DFT results

## Pd3TeS3Se2 in P3m1
r2SCAN+D3(BJ) results
ρ$_{calc}$: 6.818 g/cm³
mean nearest-neighbour distance: 2.480 Å
a-axis length: 3.712 Å
c-axis length: 14.30 Å
average distance from the Pd site to its 6 nearest neighbors: 2.496 Å

## SrAg2GaSi in I4mm
r2SCAN meta-GGA results
ρ$_{calc}$: 6.355 g/cm³
mean nearest-neighbour distance: 2.686 Å
a-axis length: 4.492 Å
c-axis length: 10.39 Å
average distance from the Si site to its 5 nearest neighbors: 2.558 Å

## Cu2HgSiSTe2Se in Cm
r2SCAN meta-GGA results
ρ$_{calc}$: 6.125 g/cm³
mean nearest-neighbour distance: 2.372 Å
a-axis length: 8.411 Å
lattice parameter b: 8.414 Å
c-axis length: 6.946 Å
angle between the a and c axes of the conventional cell: 127.2 °

## ordered In$_{0.25}$Al$_{0.75}$P$_{0.75}$Sb$_{0.25}$ in #156
r2SCAN meta-GGA results
ρ$_{calc}$: 3.568 g/cm³
mean nearest-neighbour distance: 2.436 Å
a-axis length: 4.057 Å
c-axis length: 13.40 Å
average distance from the In site to its 4 nearest neighbors: 2.532 Å

## Cu$_3$Sn$_2$Pb in #155
r2SCAN meta-GGA results
ρ$_{calc}$: 9.102 g/cm³
mean nearest-neighbour distance: 2.602 Å
a-axis length: 7.262 Å
c-axis length: 15.22 Å
average distance from the Cu site to its 8 nearest neighbors: 2.685 Å

## LaRhGa in C2/m
r2SCAN meta-GGA results
ρ$_{calc}$: 8.034 g/cm³
mean nearest-neighbour distance: 2.634 Å
lattice parameter b: 4.204 Å
c-axis length: 7.276 Å
angle between the a and c axes of the conventional cell: 124.8 °
average distance from the Rh site to its 10 nearest neighbors: 3.008 Å

## PbHg$_4$Se$_5$ in #44
HSE06 hybrid DFT results
ρ$_{calc}$: 7.434 g/cm³
mean nearest-neighbour distance: 2.697 Å
a-axis length: 4.408 Å
lattice parameter b: 22.80 Å
c-axis length: 6.244 Å
average distance from the Se site to its 4 nearest neighbors: 2.737 Å

## Ca$_2$CuIn in #123
r2SCAN meta-GGA results
ρ$_{calc}$: 4.259 g/cm³
mean nearest-neighbour distance: 3.150 Å
a-axis length: 3.574 Å
c-axis length: 7.892 Å
average distance from the Cu site to its 8 nearest neighbors: 3.090 Å

## Be4MgSe4Te in Imm2
r2SCAN meta-GGA results
ρ$_{calc}$: 4.197 g/cm³
mean nearest-neighbour distance: 2.309 Å
a-axis length: 3.789 Å
lattice parameter b: 3.814 Å
c-axis length: 27.58 Å
average distance from the Be site to its 4 nearest neighbors: 2.289 Å

## Ba2Sr2As2O in I4/mmm
DFT (PBEsol) results
ρ$_{calc}$: 5.087 g/cm³
mean nearest-neighbour distance: 2.816 Å
a-axis length: 4.874 Å
c-axis length: 16.92 Å
average distance from the Sr site to its 2 nearest neighbors: 2.437 Å

## ZrZnGa$_2$ in #123
r2SCAN meta-GGA results
ρ$_{calc}$: 7.439 g/cm³
mean nearest-neighbour distance: 2.849 Å
a-axis length: 4.070 Å
c-axis length: 3.989 Å
average distance from the Ga site to its 12 nearest neighbors: 2.859 Å

## In3Ga in Pm-3m
r2SCAN meta-GGA results
ρ$_{calc}$: 7.063 g/cm³
mean nearest-neighbour distance: 3.253 Å
a-axis length: 4.601 Å
average distance from the In site to its 12 nearest neighbors: 3.253 Å

## NbWIr6 in P-6m2
r2SCAN meta-GGA results
ρ$_{calc}$: 20.30 g/cm³
mean nearest-neighbour distance: 2.720 Å
a-axis length: 5.529 Å
c-axis length: 4.419 Å
average distance from the Nb site to its 12 nearest neighbors: 2.754 Å

## AgTl$_3$As$_2$Se$_2$ in #115
r2SCAN meta-GGA results
ρ$_{calc}$: 7.106 g/cm³
mean nearest-neighbour distance: 2.679 Å
a-axis length: 4.412 Å
c-axis length: 12.35 Å
average distance from the Tl site to its 4 nearest neighbors: 2.711 Å

## B$_5$N$_4$As in #82
r2SCAN meta-GGA results
ρ$_{calc}$: 4.217 g/cm³
mean nearest-neighbour distance: 1.632 Å
a-axis length: 6.132 Å
c-axis length: 3.874 Å
average distance from the As site to its 4 nearest neighbors: 1.910 Å

## AuSn$_2$Bi$_3$ in #9
r2SCAN meta-GGA results
ρ$_{calc}$: 7.880 g/cm³
mean nearest-neighbour distance: 2.824 Å
a-axis length: 8.132 Å
lattice parameter b: 14.26 Å
c-axis length: 8.173 Å
angle between the a and c axes of the conventional cell: 109.2 °

## CuIn$_3$P$_2$Se$_2$ in #115
r2SCAN meta-GGA results
ρ$_{calc}$: 5.177 g/cm³
mean nearest-neighbour distance: 2.506 Å
a-axis length: 4.157 Å
c-axis length: 11.65 Å
average distance from the Cu site to its 4 nearest neighbors: 2.431 Å

## VFe$_2$ZnN in #123
r2SCAN meta-GGA results
remark: not the ground state
ρ$_{calc}$: 7.045 g/cm³
mean nearest-neighbour distance: 2.069 Å
a-axis length: 3.787 Å
c-axis length: 3.978 Å
average distance from the V site to its 2 nearest neighbors: 1.989 Å

## LaPd in Cmcm
r2SCAN meta-GGA results
ρ$_{calc}$: 7.946 g/cm³
mean nearest-neighbour distance: 3.057 Å
a-axis length: 3.981 Å
lattice parameter b: 11.10 Å
c-axis length: 4.640 Å
average distance from the La site to its 7 nearest neighbors: 3.118 Å
expt.: a = 3.947, b = 11.036, c = 4.663 Å (Guinier powder diffraction, on the paper's own axes)

## CaPtZnAl2 in I4mm
r2SCAN meta-GGA results
ρ$_{calc}$: 6.184 g/cm³
mean nearest-neighbour distance: 2.633 Å
a-axis length: 4.150 Å
c-axis length: 11.06 Å
average distance from the Ca site to its 16 nearest neighbors: 3.327 Å

## Ca2CdAl7 in P4mm
r2SCAN meta-GGA results
ρ$_{calc}$: 2.979 g/cm³
mean nearest-neighbour distance: 2.749 Å
a-axis length: 4.299 Å
c-axis length: 11.51 Å
average distance from the Cd site to its 5 nearest neighbors: 2.711 Å

## Co5NiAl2 in I4/mmm
r2SCAN meta-GGA results
ρ$_{calc}$: 7.469 g/cm³
mean nearest-neighbour distance: 2.480 Å
a-axis length: 4.960 Å
c-axis length: 7.363 Å
average bond length from Ni to its 12 closest atoms: 2.521 Å
average bond length from Co to its 12 closest atoms: 2.521 Å

## Rb$_2$ThCl$_4$IBr in #8
HSE06 hybrid DFT results
ρ$_{calc}$: 3.585 g/cm³
mean nearest-neighbour distance: 2.914 Å
a-axis length: 14.44 Å
lattice parameter b: 7.583 Å
c-axis length: 6.406 Å
angle between the a and c axes of the conventional cell: 96.92 °

## CaBr3 in P-1
r2SCAN meta-GGA results
ρ$_{calc}$: 3.486 g/cm³
mean nearest-neighbour distance: 2.763 Å
a-axis length: 5.489 Å
lattice parameter b: 6.864 Å
c-axis length: 7.880 Å
average distance from the Ca site to its 7 nearest neighbors: 3.086 Å

## YScAg$_2$ in #123
r2SCAN meta-GGA results
ρ$_{calc}$: 6.642 g/cm³
mean nearest-neighbour distance: 3.000 Å
a-axis length: 3.518 Å
c-axis length: 7.063 Å
average distance from the Ag site to its 13 nearest neighbors: 3.205 Å

## LuSi2TaO8 in I-4m2
r2SCAN meta-GGA results
ρ$_{calc}$: 6.919 g/cm³
mean nearest-neighbour distance: 1.709 Å
a-axis length: 6.614 Å
c-axis length: 5.925 Å
average distance from the Lu site to its 8 nearest neighbors: 2.255 Å

## KGa$_2$F$_7$ in #65
r2SCAN meta-GGA results
ρ$_{calc}$: 4.263 g/cm³
mean nearest-neighbour distance: 1.999 Å
a-axis length: 6.123 Å
lattice parameter b: 10.47 Å
c-axis length: 3.787 Å
average distance from the Ga site to its 7 nearest neighbors: 1.973 Å

## OsAu$_5$ in #65
r2SCAN meta-GGA results
ρ$_{calc}$: 19.24 g/cm³
mean nearest-neighbour distance: 2.797 Å
a-axis length: 4.236 Å
lattice parameter b: 11.99 Å
c-axis length: 3.992 Å
average distance from the Au site to its 12 nearest neighbors: 2.886 Å

## Al3GaP2Sb2 in Pm
HSE06 hybrid DFT results
ρ$_{calc}$: 3.865 g/cm³
mean nearest-neighbour distance: 2.449 Å
a-axis length: 6.737 Å
lattice parameter b: 4.095 Å
c-axis length: 7.103 Å
angle between the a and c axes of the conventional cell: 90.08 °

## β-Nb$_2$C
r2SCAN meta-GGA results
ρ$_{calc}$: 7.795 g/cm³
mean nearest-neighbour distance: 2.188 Å
a-axis length: 5.432 Å
c-axis length: 4.948 Å
average distance from the Nb site to its 3 nearest neighbors: 2.194 Å
expt.: a = 5.417, c = 4.972 Å (hexagonal); Nb2C (Mo2C type, hexagonal, P63/mmc): density 7.85 g/cm³ (calculated from the lattice)

## Hf$_3$Ru$_2$Cu in #123
r2SCAN meta-GGA results
ρ$_{calc}$: 13.17 g/cm³
mean nearest-neighbour distance: 2.792 Å
a-axis length: 3.212 Å
c-axis length: 9.790 Å
average distance from the Cu site to its 8 nearest neighbors: 2.803 Å

## ordered HfSb$_{0.25}$As$_{0.75}$Bi in #107
r2SCAN meta-GGA results
ρ$_{calc}$: 10.70 g/cm³
mean nearest-neighbour distance: 2.802 Å
a-axis length: 5.851 Å
c-axis length: 17.20 Å
average bond length from As to its 5 closest atoms: 2.941 Å
average bond length from Sb to its 5 closest atoms: 2.975 Å